CoP2 in P21/c, on the r2SCAN structure by G0W0 from HSE06 => computed E_gap 0.87 eV; vs experimental value: band gap 0.34 eV (powder, temperature dependence of resistivity)
monoclinic Cs6Br5 in #12 by HSE => computed E_gap 0.61 eV
monoclinic Na2CoMn2S6 in #12 by HSE => computed E_gap 0.20 eV
monoclinic Tl3CuNb2Se12 in #14, geometry from r2SCAN plus rVV10 nonlocal correlation by G0W0 from HSE06 => computed E_gap 1.89 eV
Mg0.877Sn0.123O in #225, random mixed crystal by HSE (remark: The cell didn't keep the structure that is given, since its atoms moved up to 1.1 Å from their sites and it was strained by 7%, so its values are those of a distorted form) => computed E_gap 2.35 eV
orthorhombic BaAg2GeSe4 in #23 by GW (G0W0 from r²SCAN) => computed E_gap 1.28 eV; vs experimental value: band gap 1.57 eV (orthorhombic)
orthorhombic InI (indium monoiodide) in #63 by MS2 => computed E_gap 1.00 eV
triclinic TlFe2SnCl8 in #1 by r²SCAN+U+rVV10 => computed E_gap 1.59 eV
Ra2AmTaO6 in R-3 by HSE => computed E_gap 2.93 eV
orthorhombic RhAsS in #29 by GW (G0W0 from r²SCAN) => computed E_gap 1.64 eV; vs experimental value: RhAsS (phase not stated): band gap 1.2 eV
trigonal CuMnRhO6 in #163 by HSE => computed E_gap 0.50 eV
Cu2CdSnTe3S in Cm by GW (G0W0 from HSE06) => computed E_gap 0.93 eV